| Formula | Symmetry | System | lab value | Theory | Remark | Calculated lowest direct band-gap energy E$_{dir}$ [eV] |
|---|---|---|---|---|---|---|
| CsAsF$_{4}$ | C2 | (100) slab, 7.6 Å slab | - | HSE06 | - | 6.400 |
| PtSSe | P$\bar{3}$m1 | two-dimensional structure, 4L | - | HSE06+D3(BJ) | - | 1.205 |
| SrO$_{2}$ | Immm | (010) slab, 10.9 Å slab | - | HSE06 | - | 3.136 |
| hexagonal LaH$_{3}$O$_{3}$ | P6$_{3}$/m | (0001) slab, 3.8 Å slab | - | GW (G₀W₀@PBEsol) | doubtful | 7.387 |
| rutile TiO2 | P42/mnm | - | smallest direct gap 3.2 eV (rutile) | HSE06 | - | 3.296 |
| YO$_{2}$ | C2/m | (010) slab, 3.7 Å slab | - | LAK | - | 3.074 |
| In2Ti2O7 | C2/m | (110) surface, 5.2 Å film | - | HSE06 | - | 4.521 |
| La$_{3}$ScO$_{6}$ | Amm2 | - | - | HSE06 | - | 5.248 |
| In$_{3}$Al$_{2}$P$_{4}$As | C2 | (100) slab, 4.5 Å slab | - | HSE06 | - | 1.716 |
| NbN | I4$_{1}$md | - | - | r2SCAN | - | 0.842 |
| Zn5SSe3Te | R3m | (11-20) surface, 8.0 Å film | - | GAM | - | 1.892 |
| SrI$_{2}$ | Pbca | - | - | TM | - | 4.110 |
| MgBe2N2 | P-3m1 | (10-11) surface, 9.1 Å film | - | r²SCAN+D3(BJ)-ATM | - | 3.189 |
| MgPb$_{2}$S$_{2}$Se | P$\bar{3}$m1 | (11$\bar{2}$0) slab, 8.1 Å slab | - | HISS | - | 2.651 |
| CaLa$_{2}$Ru | C2/m | (100) slab, 6.3 Å slab | - | HSE12 | doubtful | 0.439 |
| Pd3V2S8 | P-3m1 | - | - | sX-LDA | - | 2.255 |
| Cs$_{2}$SCl$_{4}$Br$_{2}$ | I4/mmm | (100) slab, 11.1 Å slab | - | HSE03 | - | 2.819 |
| ordered Hg$_{0.25}$Zn$_{0.75}$Te | Cm | (010) slab, 6.5 Å slab | - | PBEsol | - | 1.399 |
| WMoS$_{3}$Se | Pmc2$_{1}$ | two-dimensional structure, 3L | - | HSE06+D3 | - | 1.528 |
| TiMoVO$_{6}$ | P4$_{2}$nm | (100) slab, 9.4 Å slab | - | HSE06 | - | 0.576 |
| Ca$_{2}$V$_{2}$O$_{7}$ | C2/m | (110) slab, 16.7 Å slab | bulk Ca2V2O7 (P-1): band gap 2.67 eV (powder, UV-visible absorption edge) | r²SCAN+D3(BJ)-ATM | - | 3.589 |
| ordered Hf$_{0.75}$Ti$_{0.25}$S$_{2}$ | R$\bar{3}$m | two-dimensional structure, 3L | - | HSE06+D3 | - | 1.470 |
| Y$_{2}$PtAs$_{2}$ | - | film, in (11$\bar{2}$0) orientation,, with a thickness of about 8 Å, orientation given in the ordered crystal's own axes | - | HISS | - | 0.524 |
| Zr$_{2}$Sn$_{3}$S$_{5}$Se$_{5}$ | Cm | two-dimensional structure, 2L | - | r2SCAN | - | 0.939 |